Simulation summary

crystal, space group, case, experiment, theory, calculated band gap [eV]
BaAl2ZrO6, "P-3m1, trigonal", constrained to the PbAl2ZrO6 lattice, -, B1WC, 3.40
CdI2-type hafnium disulfide, -, biaxially strained by +0.5% in the (0001) plane, unstrained HfS2 (P-3m1): band gap 1.96 eV, TM, 1.13
AgInTe2, I-42m, -, AgInTe2 (I-42d): band gap 1.03 eV, r2SCAN meta-GGA, 1.36
Li3LuAs2, "C2/m, monoclinic", -, -, HSE06 hybrid DFT, 0.67
TiZrBi, "I4/mmm, tetragonal", -, -, HSE06 hybrid DFT, 0.00
Y2Fe2Ga, "Immm, orthorhombic", -, -, DFT-LDA, 0.00
MoTlOCl4, "C2, monoclinic", biaxially strained by -1.5% in the (100) plane, -, PBEsol+DMFT, 0.47
NiAs-type cobalt monoantimonide, -, -, -, GGA-PBEsol, 0.00
Cs2WO2F4, "C2/m, monoclinic", -, -, SCAN+rVV10, 2.74
ZrTiWSi6, P2, -, -, r2SCAN meta-GGA, 0.00
CrFeCoPb, "F-43m, cubic", -, -, GGA-PBEsol, 0.00
FrNa2AsS4, "I-42m, tetragonal", "+2.25% equibiaxial strain in (100), other strain components zero", -, HSE06 hybrid DFT, 3.31
GeSi11C2, "R3m, rhombohedral", "under uniaxial strain of -2.4% in the [0001] direction, other dimensions fixed", -, GFN1-xTB (tight binding), 0.00
Ga2Al3As5, "Cm, monoclinic", "under uniaxial strain of -2.4% in the [100] direction, other dimensions fixed", -, HSE03, 1.73
molybdenum diarsenide, "C2/m, monoclinic", +2.25% shear deformation between [001] and [010], "unstrained MoAs2 (C2/m): band gap 0 eV (a metal, no gap)", HISS, 0.00
Li4S3OH4, "Pm, monoclinic", -, -, DFT-LDA, 2.89
LaLuCu2O2Te2, "P4mm, tetragonal", -, -, HSE06 hybrid DFT, 1.94
MgCrO4, Cmcm, on the lattice of MgMoO4, -, SCAN, 2.43
SrSc2O4, Ama2, +0.5% biaxial strain in the (010) plane, -, r2SCAN+SOC, 4.03
Mg3HgS4, "P-43m, cubic", -, -, GW (G0W0@PBE), 3.21
KLaF4, P4/mmm, on the lattice of RbLaF4, -, MS2, 6.87
CdZn3W4O16, "P2, monoclinic", biaxially strained by +1% in the (100) plane, -, r2SCAN+D3(BJ)-ATM, 3.30
In2Bi2Se5, "P-3m1, trigonal", biaxially strained by -4.5% in the (0001) plane, -, DFT-LDA, 0.00
CdAl2Te4, "P-42m, tetragonal", -, -, DFT-LDA, 1.42
In4Sb3Bi, P-43m, -, -, HSE06 hybrid DFT, 0.00
Y2Co2Cu, "Immm, orthorhombic", -, -, HSEsol, 0.00
ZrPt2Ag, "I4/mmm, tetragonal", -, -, HSEsol, 0.00
Ba2AuO2Cl, "R-3m, rhombohedral", "+2% equibiaxial strain in (11-20), other strain components zero", -, DSH+SOC, 5.05
AuLiCuPSe4, "I-4, tetragonal", +1.5% uniaxial deformation along [001], -, SCAN0, 2.37
copper iron selenide, "P-4m2, tetragonal", constrained to the MnFeSe2 lattice, -, r2SCAN+rVV10, 0.00
BaHgZn2Ga, "Imm2, orthorhombic", P = 2 GPa, -, r2SCAN+SOC, 0.00
RbY2TlTe4, "P-6m2, hexagonal", -, -, DD-r2SCANH, 2.12